DFT results

## hexagonal MnGe (P6/mmm, #191), (10-10) slab, 7.2 Å film
HISS results
calculated electronic band gap: 0.00 eV
experimental value: bulk MnGe (P213): band gap = 0 eV (a metal, no gap)

## tetragonal TiRu4Ge3 (I4/mmm, #139)
HSE06 hybrid DFT results
calculated electronic band gap: 0.00 eV